Simulation summary

compound	symmetry	system	functional	remark	ΔH_f [eV/atom]	experimental value
BiSbTe3	P2/m	-	PBE+D3	doubtful: it includes the strain energy of another functional's geometry	-0.18	-
InAlGa4As6	No. 156	-	PET-MAD-S 1.6+D3(BJ) (machine-learned potential)	-	-0.43	-
CoPt2Ni	No. 47	-	PBE	-	-0.10	-
tetrapalladium sulfide	No. 114	-	rev-vdW-DF2	doubtful: it includes the strain energy of another functional's geometry	-0.20	formation enthalpy = -67 kJ/mol, or -0.139 eV/atom (298 K)
CoNiSi4	No. 166	-	PBEsol	-	-0.56	-
Sn2PtS4Se2	No. 12	-	r²SCAN+D3(BJ)	-	-0.55	-
Bi4Te3SSe2	Pm	-	PBE+D3(BJ)	-	-0.29	-
ordered W0.6Mo0.4	No. 139	-	PET-OMat-S (machine-learned potential)	-	0.00	-
TaMoS4	No. 6	-	LDA	doubtful: it includes the strain energy of another functional's geometry	-1.16	-
B1 hafnium carbide	-	-	PBEsol	-	-1.00	formation enthalpy = -225.9 kJ/mol (cubic, 298 K)
SnSi2	No. 44	-	PET-MAD-S 1.6 (machine-learned potential)	-	0.13	-
Ge2Bi2Te5	No. 8	-	PET-OMat-S (machine-learned potential)	-	-0.11	Ge2Bi2Te5 (P-3m1): formation enthalpy = -210 kJ/mol (powder, 298 K, EMF of concentration cells)
AgCuIn6	C2/m	-	SevenNet-l3i5 (machine-learned potential)	-	0.04	-
Cd6SeTe5	Cm	-	r²SCAN	doubtful: it includes the strain energy of another functional's geometry	-0.58	-
Y3SeS2	No. 71	-	r²SCAN	doubtful: it includes the strain energy of another functional's geometry	-2.18	-
galena (lead sulfide)	-	-	LDA	doubtful: it includes the strain energy of another functional's geometry	-0.58	formation enthalpy = -24 kcal/mol (galena, 298 K)
1T-titanium diselenide	No. 164	nanosheet, number of layers: 1	PBE+D3(BJ)	-	-1.00	-
ordered FeS0.5Te0.5	No. 11	nanosheet, number of layers: 1	WC	doubtful: it includes the strain energy of another functional's geometry	-0.17	-
CaNiZnP2	No. 119	-	PBE+rVV10L	doubtful: it includes the strain energy of another functional's geometry	-0.61	-
TlGaSeTe	No. 164	-	PET-OMat-S (machine-learned potential)	doubtful: it includes the strain energy of another functional's geometry	-0.22	-
Hf3Ge2	P4/mbm	-	PBEsol	-	-0.78	-
Hf2RuNi	No. 225	-	rVV10	doubtful: it includes the strain energy of another functional's geometry	-0.56	-
MgAl2	No. 164	-	SevenNet-l3i5 (machine-learned potential)	-	0.03	-
RbLaF4	No. 166	-	LDA	-	-3.90	-
MgZnCd6S3Se5	Cm	-	r²SCAN	doubtful: it includes the strain energy of another functional's geometry	-0.86	-
TiNbCN	No. 156	-	vdW-DF-cx	doubtful: it includes the strain energy of another functional's geometry	-1.00	-
ordered In0.75Ga0.25AlO3	No. 146	-	MACE-MPA-0 (machine-learned potential)	-	-2.42	-
cubic niobium carbide	-	-	r²SCAN	doubtful: it includes the strain energy of another functional's geometry	-0.70	formation enthalpy = -140.7 kJ/mol, or -0.7291 eV/atom (298 K)
MgZn4S5	R3m	-	PBE	-	-1.03	-
MgZn2Se3	No. 44	-	MACE-MPA-0 (machine-learned potential)	-	-0.89	-
CdGa2S4	Ama2	-	PET-MAD-S 1.6 (machine-learned potential)	-	-0.82	-
PdPt3GeSi3	No. 6	-	PBE	-	-0.59	-